DFT results

When RbBr3 (R-3m) is calculated with G0W0 with spin-orbit coupling, the computed bandgap energy is 4.17 eV.
We ran r2SCAN+rVV10, from the optical spectrum on ZrRe (Pm-3m) and found that its plasma frequency of the conduction electrons is 7.86 eV.
When cesium hexabromostannate(IV) (P-3m1) is calculated with r²SCAN, the optical dielectric constant calculated with r2SCAN is 3.41.
We ran r²SCAN on CaAl2Se4 (Cccm) and found that its formation energy is -1.40 eV/atom.
When LiAg7 (Fm-3m) is calculated with r²SCAN, the formation energy is -0.05 eV/atom.
When calcium bromide chloride (Pnma) is calculated with r2SCAN+rVV10, the formation energy is -2.54 eV/atom.
We ran r²SCAN on YB3O6 (P63/m) and found that its static k value is 4.8.
We ran PBEsol with the coupling to phonons on La2Cu (C2/m) and found that its electronic specific heat coefficient γ is 14.58 mJ/(mol K²).
When LaAuBi2 (P4/nmm) is calculated with r2SCAN+rVV10, the total magnetic moment per atom is 0.00 μ_B/atom.
When K2Cu3S3 (P-62m) is calculated with r²SCAN, the r2SCAN resistivity of a square wire of width 8 nm at 300 K is 33.1 μΩ cm.
We ran HSE on SrHgO2 (R-3m) and found that its volume per atom is 20.4 A^3/atom. Experimentally, SrHgO2 (P3221) has a volume of 20.14 Å³/atom (diffraction).
We ran GGA-PBEsol on Ga2Al3SiSb4 (C2) and found that its mean linear thermal expansion coefficient at 300 K (full QHA, PBEsol) is 4.5 10⁻⁶/K and its degree of compensation of positive thermal expansion by NTE modes at T = 300 K, calculated with PBEsol is 42 %.
When ordered Cs0.5Rb0.5Br3 (P2_1) is calculated with r²SCAN, the computed bandgap energy is 2.09 eV.
When Ni6SiTe2 (I4mm) is calculated with r²SCAN, the calculated density is 8.31 g/cm³, the formation energy with respect to competing phases is 54 meV per atom, the crystal binding energy relative to isolated atoms is 4.38 eV/atom and the total DOS at the Fermi energy is 0.55 per eV per atom.
When TlLaSe2 (Fd-3m) is calculated with r2SCAN+rVV10, the effective hole mass mh* along the direction of largest mass is 0.46 m0, the energy separation between the highest and second-highest valence bands at the VBM k-point is 0.45 eV, the minimum CB to CB+1 separation ΔE_min around the CBM is 0.00 eV, the smallest separation ΔE_min to the next band for near-edge hole states is 0.41 eV, the energy separation between the CBM and the opposite-spin conduction band edge is 0.00 eV and the magnitude of the exchange splitting of the valence band edge is 0.00 eV.
We ran r2SCAN+rVV10, averaged at 300 K on mercury monobromide (P-3m1) and found that its average hole effective mass is 0.94 m0.
When KAl(CN2)2 (I4_1/acd) is calculated with r²SCAN (remark: with a line 94% as strong at 201 cm⁻¹), the frequency of the most intense Raman mode in the 120–400 cm⁻¹ range is 177 cm⁻¹.
When ScGa3Al2 (P-3m1) is calculated with r²SCAN, the volume per atom is 16.7 A^3/atom.
When Ba2AuGa (R3m) is calculated with r²SCAN, the volume per atom is 41.4 A^3/atom.
We ran r²SCAN on vanadium antimonate (C2/c) and found that its volume per atom is 13.2 A^3/atom.
When LiBiSb2 (P4/mmm) (wavelength: 300, thickness: 10) is calculated with PBEsol, for the best-conducting or the mean polarisation, the Epl of the lowest plasmon mode (best-conducting or average polarization) is 4.29 eV.
When magnesium indium telluride (I-4) is calculated with r2SCAN+rVV10, the calculated density is 5.15 g/cm³, the formation energy with respect to competing phases is -11 meV per atom and the crystal binding energy relative to isolated atoms is 3.05 eV/atom. In experiments on MgIn2Te4 (β-Cu2HgI4 type, I-42m), the density is 5.39 g/cm³.
We ran r2SCAN+D4 on TiNbS6 (Cm) and found that its computed bandgap energy is 0.00 eV.
When AlGe3Si6 (I-4m2) is calculated with PBEsol, fully quasi-harmonic, the mean linear thermal expansion coefficient at 300 K (full QHA, PBEsol) is 2.5 10⁻⁶/K.
We ran r²SCAN on Bi2ScO4Br (P4/mmm) and found that its calculated density is 7.64 g/cm³, its formation energy with respect to competing phases is 32 meV per atom and its crystal binding energy relative to isolated atoms is 4.71 eV/atom.
When Ca3SbN (Pm-3m) (start: r²SCAN) is calculated with G0W0@r2SCAN, the lowest direct r2SCAN+G0W0 bandgap is 1.49 eV and the Eg,dir − Eg (G0W0 on r2SCAN) is 0.00 eV.
When RhSn4 (P3_121) is calculated with r2SCAN, from the optical spectrum, the plasma frequency of the conduction electrons is 2.24 eV.
We ran r2SCAN+rVV10 on K2HgO2 (I4/mmm) and found that its calculated density is 5.00 g/cm³, its formation energy with respect to competing phases is -220 meV per atom and its crystal binding energy relative to isolated atoms is 2.88 eV/atom.
When CaAlGe (P6_3/mmc) is calculated with r²SCAN, the formation energy is -0.55 eV/atom.
When cubic zirconium oxide sulfide is calculated with rev-vdW-DF2, the volume per atom is 15.5 A^3/atom. Experiment gives ZrOS (P213) a volume of 15.40 Å³/atom (diffraction).
We ran r²SCAN on Cs2TlBiH2 (Imm2) and found that its volume per atom is 32.6 A^3/atom.
When Ca2AsH (Cmcm) is calculated with the Wannier-Mott model (on r2SCAN's masses and permittivity), the Wannier exciton Bohr radius aX is 19.8 Å and the Wannier-Mott exciton binding energy is 0.051 eV.